GGA-PBEsol gives aluminum arsenide a computed lowest direct bandgap of 1.883 eV. When it is measured, the smallest direct gap is 3.14 eV (zincblende, 300 K, transmission). WC predicts that tetragonal PbTiO3 (P4mm) (+3% biaxial strain in the (110) plane) has a computed lowest direct bandgap of 2.333 eV. GGA-PBEsol gives PtZrS2Se2 (Pm) a computed lowest direct bandgap of 0.598 eV. r²SCAN gives ZnGeTi2O6 (R3) (-3% biaxial strain in the (0001) plane) a computed lowest direct bandgap of 1.721 eV. HSEsol predicts that Rb2NaSbCl6 (Fm-3m) has a computed lowest direct bandgap of 4.029 eV. PBE0@PBE predicts that cesium silver indium chloride double perovskite has a computed lowest direct bandgap of 3.042 eV. GGA-PBEsol gives HfSi3C4 (P3m1) (at 10 GPa) a computed lowest direct bandgap of 1.282 eV. HSE predicts that InP (P63mc) (on the lattice of InAs) has a computed lowest direct bandgap of 0.608 eV. In the lab, InP (P63mc) shows a band gap of 1.42 eV (nanostructure, 300 K, photoluminescence).